First-principles data

## Zr2N2S (P-3m1)
PBEsol results
remark: doubtful: two programs disagree under PBEsol
volume per atom: 14 A^3/atom
measured: volume = 14.43 Å³/atom (diffraction)

## baddeleyite-type NbNO (P21/c)
PBEsol results
minimum optical phonon frequency ω_min at the Γ point (imaginary modes negative): 154.9 cm^-1
mean κ_lat (T = 300 K): 21.76 W/mK
κ_l,avg (300 K, no isotope scattering): 21.77 W/mK

## Al2In3PSb4 (R3m), +1% biaxial strain in the (0001) plane
GAM results
minimum optical phonon frequency ω_min at the Γ point (imaginary modes negative): 30.29 cm^-1

## Au2SrGe2 (I4/mmm)
rev-vdW-DF2 results
volume per atom: 23 A^3/atom
measured: volume = 21.05 Å³/atom (diffraction)

## Al5Cu3 (Fmm2)
PBEsol results
computed band gap: 0.0 eV

## SnPd3 (I4/mmm), on the lattice of Ni3Sn
optB88-vdW results
electronic DOS in a window of about ±0.2 eV centered on the Fermi energy: 0.274 states/eV per atom
mean carrier speed at the Fermi energy: 9.410 10⁵ m/s

## SiP (P63/mmc)
r2SCAN+D3(BJ) results
volume per atom: 15 A^3/atom
measured: SiP (Cmc21): volume = 20.64 Å³/atom (293 K, diffraction)

## Hg2Mg2Se3Te (P3m1), +1% biaxial strain in the (0001) plane
r2SCAN results
minimum optical phonon frequency ω_min at the Γ point (imaginary modes negative): 18.59 cm^-1

## GaSr2Ge (Amm2)
PBEsol results
remark: doubtful
room-temperature resistivity: 81 micro-ohm cm

## Mg2As2S4BrCl (Cm)
HSE06 results
remark: doubtful
average electron effective mass: 0.41 m₀

## ordered PbSe0.5Te0.5 (P4/nmm), +1.6% biaxial strain in the (001) plane
PBEsol results
energy difference ΔE with respect to the unstrained lattice: 6.445 meV per atom
average in-plane stress (tensile positive): 1.988 GPa

## trilithium tantalate (Li3TaO4) (I-42m), on the lattice of Li3VO4
GAM results
static k value: 6

## zircon-type bismuth vanadium tetraoxide, +1.5% biaxial strain in the (001) plane
r2SCAN results
energy difference ΔE with respect to the unstrained lattice: 3.678 meV per atom
average in-plane stress (tensile positive): 2.639 GPa

## P4Se4Br3Cl (Cm)
PBEsol+D3(BJ) results
remark: doubtful: it includes the strain energy of another functional's geometry
ΔE_f: -0.2 eV atom⁻¹

## trimagnesium dinitride (Mg3N2) (R-3c)
PBEsol results
minimum optical phonon frequency ω_min at the Γ point (imaginary modes negative): 220.1 cm^-1
mean κ_lat (T = 300 K): 14.85 W/mK
lattice thermal conductivity κ_⊥ (normal to c) at room temperature: 14.44 W/mK
κ_L along the c axis at room temperature: 15.67 W/mK
κ_l,avg (300 K, no isotope scattering): 15.50 W/mK

## ordered In0.5Al0.5N (I-42d), -1.5% uniaxial strain along [001], other dimensions held
revPBE0 results
computed minimum direct band gap: 3.295 eV
measured: In0.5Al0.5N (alloy, wurtzite, P63mc): optical gap = 2.56 eV (film, sputtered on sapphire, degenerate n-type 10^20-10^21 cm-3, Burstein-Moss shifted)

## Ga2SiSe (I-42d), on the lattice of Ga2SiTe
DD-RSH-CAM results
computed band gap: 1.1 eV

## CuNiTiSi2 (I-4m2)
AM05 results
volume per atom: 13 A^3/atom

## CaHfF6 (Fm-3m)
SCAN+rVV10 results
volume per atom: 19 A^3/atom

## lead bismuth oxyiodide (PbBiO2I) (I4mm)
rMGGAC results
median of the energy distribution of optical transitions: 5.944 eV

## Sr3SnSe4 (Cmmm)
r2SCAN results
volume per atom: 30 A^3/atom

## Ir2B3 (P63/mmc)
PBEsol results
B_0: 310 GPa

## Li2SiSe3 (Imm2), on the lattice of Li2GeSe3
B3LYP results
remark: without LO-TO splitting
maximum zone-center phonon frequency (no LO-TO splitting): 460 cm^-1

## HfCu2Te3 (P21/m)
PET-OMat-S (machine-learned potential) results
minimum optical phonon frequency ω_min at the Γ point (imaginary modes negative): 29.61 cm^-1

## GdTeSe2O (P4/nmm)
HSE06 results
electronic DOS in a window of about ±0.2 eV centered on the Fermi energy: 0.113 states/eV per atom
spin polarisation of the electronic states near the Fermi level: 0.22 %
maximum site-projected spin moment: 6.944 μB

## AgBGeO4 (I-4)
HSE06 results
computed band gap: 3.6 eV

## Pt5Fe (Cmmm)
BLYP+SOC results
electronic DOS in a window of about ±0.2 eV centered on the Fermi energy: 1.052 states/eV per atom
maximum site-projected spin moment: 3.128 μB
maximum magnitude of the site-projected orbital moment: 0.044 μB

## K2CaZnSTe2 (Cm)
PBEsol results
minimum optical phonon frequency ω_min at the Γ point (imaginary modes negative): 60.08 cm^-1
⟨ε_∞⟩: 4.936
long-wavelength refractive index n_∞ averaged over polarisation directions: 2.222

## SnSrBa (P4/nmm)
PET-OMat-S (machine-learned potential) results
ΔE_f: -0.6 eV atom⁻¹

## ZrHfSe3Te (P3m1), -2.25% uniaxial strain along [1-100], other dimensions held
MVS results
electronic DOS in a window of about ±0.2 eV centered on the Fermi energy: 0.118 states/eV per atom

## Al4N3As (Cm)
r2SCAN+SOC results
volume per atom: 13 A^3/atom

## V4InGa (C2/m)
HSE06 results
electronic DOS in a window of about ±0.2 eV centered on the Fermi energy: 0.440 states/eV per atom